{"formula": "rock-salt ZrC", "sg": "Fm-3m", "xc": "DFT-LDA", "density of states within about 0.2 eV of the Fermi level [states/eV per atom]": 0.156, "mean Fermi velocity [10⁵ m/s]": 5.569}
{"formula": "iron boride (FeB)", "sg": "Pnma, #62", "case": "under biaxial strain of -1.5% in the (001) plane, other dimensions fixed", "xc": "DFT (PBEsol)", "density of states within about 0.2 eV of the Fermi level [states/eV per atom]": 0.773, "spin polarisation near the Fermi level [%]": -78.40, "largest spin moment on one atom [μB]": 1.133, "energy relative to the unstrained cell [meV/atom]": 8.192, "mean in-plane stress, positive in tension [GPa]": -11.64, "experiment": "unstrained FeB (Pnma): ordered moment 1.1 μB (for Fe, 4 K, magnetisation)"}
{"formula": "rock-salt TiN", "case": "under biaxial strain of +2% in the (110) plane, other dimensions fixed", "xc": "DFT (r2SCAN)", "density of states within about 0.2 eV of the Fermi level [states/eV per atom]": 0.420, "mean Fermi velocity [10⁵ m/s]": 7.089}
{"formula": "ZnSiN2", "sg": "P-6m2", "xc": "DFT-LDA", "density of states within about 0.2 eV of the Fermi level [states/eV per atom]": 0.264, "mean Fermi velocity [10⁵ m/s]": 5.326}